At the r2SCAN+rVV10 level, the (100) surface of Mg8Al (I4/mmm) shows a γ_surf of 0.87 J/m^2.
At the DFT (r2SCAN) level, Al at infinite dilution in alpha-tantalum hemicarbide (P-3m1, No. 164) shows an E_sol(Al_Ta) of 1.15 eV, a solution energy of Al on the Ta site at saturation of 1.52 eV and a misfit volume of substitutional aluminum on the tantalum sublattice of -1.9 Å³.
According to r2SCAN+rVV10, W2CuAl5 (P-4m2, No. 115) has a bulk modulus of 169 GPa.
At the hybrid DFT (HSE06) level, CaAlO(BO3) (Ccc2, No. 37) shows a heat of formation of -3.02 eV per atom.
According to r2SCAN+rVV10, BaAu3In3 (Pmmn, No. 59) has a shear elastic modulus of 27 GPa and an elastic modulus of 71 GPa.
At the DFT (r2SCAN) level, an interstitial H atom in Hf12TiN7 (R-3, No. 148) shows a binding energy for single-H insertion of 0.56 eV, a relaxation volume of one H interstitial of 1.8 Å³ and a change in total magnetization of the cell upon insertion of one H atom of 0.00 μB.
According to DFT (r2SCAN), the (331) face of GdRhTe (F-43m, No. 216) (remark: may be polar) has a γ_surf of 1.09 J/m^2.
At the r2SCAN+rVV10 level, BaCu2Al3 (P6/mmm, No. 191) shows a shear elastic modulus of 49 GPa and an elastic modulus of 120 GPa.
According to hybrid DFT (HSE06), Y2GeO5 (C2/c) has a calculated direct band gap of 5.80 eV, a crystal density of 4.60 g/cm3 and a formation energy with respect to competing phases of -12 meV/atom. As measured, Y2GeO5 (phase not stated) has a density of 4.83 g/cm³.
At the DFT (r2SCAN) level, Hf3NiSi3 (C2/m, No. 12) shows a total magnetic moment per atom of 0.00 μB per atom.
According to DFT (r2SCAN), Al9Sb8N (P1, No. 1) has a bulk modulus of 58 GPa.
At the DFT (r2SCAN) level, the (11-20) face of Cd3Zn12VSe16 (R3m, No. 160) shows a γ_surf of 0.39 J/m^2.
According to an optimally tuned hybrid with spin-orbit coupling, Ag2Ta4O11 (R-3c, No. 167) has a calculated electronic band gap of 5.69 eV. Measurements on it find a band gap of 3.9 eV (powder).
According to DFT (r2SCAN), MnCo7Pd24 (Pm-3m, No. 221) has a heat of formation of -0.04 eV per atom.
According to DFT (PBEsol), Zr4CuO2 (Cmcm, No. 63) has a total magnetic moment per atom of 0.00 μB per atom.
According to DFT (r2SCAN), Sc4Al2O9 (P21/c, No. 14) has a total magnetic moment per atom of 0.00 μB per atom.
According to r2SCAN+rVV10, LiPdZn4 (Cmcm, No. 63) has an atomic volume of 13.6 Å3/atom.
At the r2SCAN+rVV10 level, a neutral Se vacancy in telluronevskite (Bi3TeSe2) (P-3m1) shows a change in net spin moment caused by a single vacancy of 0.00 μB.
At the r2SCAN+rVV10 level, the neutral Te vacancy in AgCu2GeTe4 (I-42m, No. 121) shows a change in net spin moment caused by a single vacancy of 0.00 μB.
According to HSEsol, LiAg3Cu4Al8Te16 (I-4, No. 82) has a calculated band gap in the presence of spin-orbit coupling of 2.02 eV, a crystal density of 5.24 g/cm3 and a formation energy with respect to competing phases of 6 meV/atom.
According to hybrid DFT (HSE06), Y15AlZr16O56 (R-3m, No. 166) has a calculated band gap in the presence of spin-orbit coupling of 4.23 eV.
According to r2SCAN, from the elastic constants, Mg8Sc15AlO32 (R-3m, No. 166) has a polycrystalline longitudinal sound velocity of 8.68 km/s, a S-wave velocity VS of the polycrystalline aggregate of 4.79 km/s and a Debye temperature (TD) derived from the elastic tensor of 695 K.
At the r2SCAN+rVV10 level, In27P26N (F-43m, No. 216) shows a calculated electronic band gap of 0.50 eV.
According to DFT (r2SCAN), bcc magnesium has a total magnetic moment per atom of 0.00 μB per atom.
According to DFT (r2SCAN), the (10-11) face of Sc2In2S (R-3m, No. 166) has a γ_surf of 0.79 J/m^2.
At the hybrid DFT (HSE06) level, Sr2Mg(BO3)2 (C2/m, No. 12) shows a min[E_CB2(k) − E_CB1(k)] for k near the CBM (HSE06, up to 5 eV) of 0.35 eV.
According to r2SCAN+rVV10, CdC5N4H5Cl3 (P21/c) has a heat of formation of -0.36 eV per atom.
According to r2SCAN+rVV10, Pd2TlTe (Pmma) has a crystal density of 10.64 g/cm3, a formation energy with respect to competing phases of 15 meV/atom, an E_coh per atom of 3.74 eV per atom and a density of states at the Fermi level of 0.44 per eV per atom.
According to HSE06+D3, ZrSnO3 (R-3) has a clamped-ion dielectric permittivity ε(∞) of 4.48, a min. optical phonon freq. (Γ point) of 92 cm⁻¹ and a highest zone-centre phonon wavenumber with the longitudinal-optical (LO) correction of 695 cm⁻¹.
According to r2SCAN, quasi-harmonic to first order, TiZn3Ga3 (R-3m) has an average linear CTE at room temperature (r2SCAN) of 14.7 ppm/K, a linear thermal expansivity α averaged from 300 K to 1000 K using the r2SCAN meta-GGA of 15.3 ppm/K, a thermodynamic Gruneisen parameter γth at room temperature from the r2SCAN meta-GGA of 1.63 and a thermal pressure coefficient αK_T at room temperature calculated with r²SCAN of 3.91 MPa/K.
According to r2SCAN+rVV10, strontium germanate (SrGeO3) (P21/c, No. 14) has a total magnetic moment per atom of 0.00 μB per atom.
At the r2SCAN+rVV10 level, the (102) surface of ZrTiPd (P4/nmm) shows an electron work function of 3.80 eV.